As8Sn2Sr4Th3 (P-3m1)
functional: HSEsol
atomic volume: 28.2 Å^3/atom

B16RhRu7 (Imm2)
functional: r2SCAN meta-GGA
atomic volume: 9.0 Å^3/atom

F20H7LiN4Sc8 (P1)
functional: r2SCAN meta-GGA
atomic volume: 12.0 Å^3/atom

PbS (lead monosulfide) (P4/ncc)
functional: r2SCAN+rVV10
atomic volume: 26.5 Å^3/atom
expt.: PbS (Fm-3m): volume 26.06 Å³/atom (250 K, diffraction)

Ba3PdAu2Al9 (P4/nmm)
functional: r2SCAN meta-GGA
atomic volume: 22.8 Å^3/atom

ZnSn3O7 (P2/m)
functional: HSE06 hybrid DFT
atomic volume: 12.6 Å^3/atom

Hf2Ni8PZn (Pmmm)
functional: DFT (PBEsol)
atomic volume: 12.4 Å^3/atom

YGeBO5 (C2/c)
functional: r2SCAN meta-GGA
atomic volume: 9.7 Å^3/atom

In3Ni2Pt3Sb2Zr5 (C2)
functional: r2SCAN meta-GGA
atomic volume: 20.7 Å^3/atom

Cu3O4 (C2/m)
functional: r2SCAN+U+rVV10
atomic volume: 10.2 Å^3/atom

AsS2TlZr2 (R-3m)
functional: r2SCAN meta-GGA
atomic volume: 24.8 Å^3/atom

Al3P35Sr18Zn34 (P3m1)
functional: LAK
atomic volume: 21.4 Å^3/atom